First-principles data

TlCdInCl6 (P312, trigonal) (in the TlHgInCl6 lattice) was studied in HSE06, where its calculated band gap equals 4.4 eV.
Within HSE06, InAu2Sb (Pm) is found to have a calculated band gap of 0.0 eV.
Ba2Mg2Bi2O (P63/mmc) was studied in HSE06, where its calculated band gap equals 1.3 eV.
Within r2SCAN, Sn5S2Te3 (Cm) (-2% biaxial strain in the (001) plane) (remark: doubtful: so small a gap may close between the k-points) is found to have a calculated band gap of 0.1 eV.
Within PBEsol, Cd3SnTe4 (I-42m, tetragonal) (in the Zn3SnTe4 lattice) is found to have a calculated band gap of 0.4 eV.
Cs2KCl3 (P-3m1, trigonal) (in the Cs2KBr3 lattice) was studied in evGW@r2SCAN, where its calculated band gap equals 8.4 eV.
Within HSE03, CuSiNS (P63mc, hexagonal) is found to have a calculated band gap of 0.0 eV.
Within DD-r2SCANH, O (Cmcm) (at 6 GPa) is found to have a calculated band gap of 1.8 eV.
Au2TiF6 (P-31m) was studied in TASK, where its calculated band gap equals 1.4 eV.
Within HSE06, Ge3Si (P-4m2, tetragonal) (at 8 GPa) is found to have a calculated band gap of 1.0 eV.
Cu3VS3Se (R3m, rhombohedral) (uniaxial strain ε = -0.75% along [11-20]) was studied in AM05+U, where its calculated band gap equals 1.3 eV.
ZrTiCu4In2 (P4/mmm, tetragonal) was studied in HSEsol, where its calculated band gap equals 0.0 eV.
Within rVV10, H3SBr (R3m, rhombohedral) is found to have a calculated band gap of 4.2 eV.
Y2AgAu (Fm-3m, cubic) was studied in PBEsol, where its calculated band gap equals 0.0 eV.
Within HSE06+D3(BJ), Y2SeO5 (Aem2, orthorhombic) is found to have a calculated band gap of 4.7 eV.
When unstrained ZnCN2 (I-42d) is measured, the band gap is 4.32 eV (indirect gap). ZnCN2 (R-3m) (-1.6% biaxial strain in the (11-20) plane) was studied in B3LYP, where its calculated band gap equals 3.6 eV.
Experiment gives Mg2GeO4 (spinel, Fd-3m) an optical gap of 5.1 eV (film, spectroscopic ellipsometry). Within HSE06, spinel Mg2GeO4 (+1% biaxial strain parallel to (001)) is found to have a calculated band gap of 5.1 eV.
Within LDA, CsRbH4N2 (Pm, monoclinic) is found to have a calculated band gap of 1.9 eV.
Within HSE06+D3(BJ), ScBiSe2Cl2 (Cm) is found to have a calculated band gap of 2.7 eV.
LiSrAs (P-6m2, hexagonal) (in the LiSrP lattice) was studied in HSE06, where its calculated band gap equals 1.2 eV.
Within HSE06, Be2CdZn2S5 (R3m, rhombohedral) (in the Be2CdZn2Se5 lattice) is found to have a calculated band gap of 2.8 eV.
Measurements on MgZnO2 (alloy, P63mc) find a band gap of 4.5 eV (film). MgZnO2 (P3m1, trigonal) was studied in r2SCAN+D3(BJ), where its calculated band gap equals 2.3 eV.
Cr4IrRh3 (I4/mmm) was studied in HSE06, where its calculated band gap equals 0.0 eV.
Within LDA (VWN), ScZrN (P-6m2) is found to have a calculated band gap of 0.0 eV.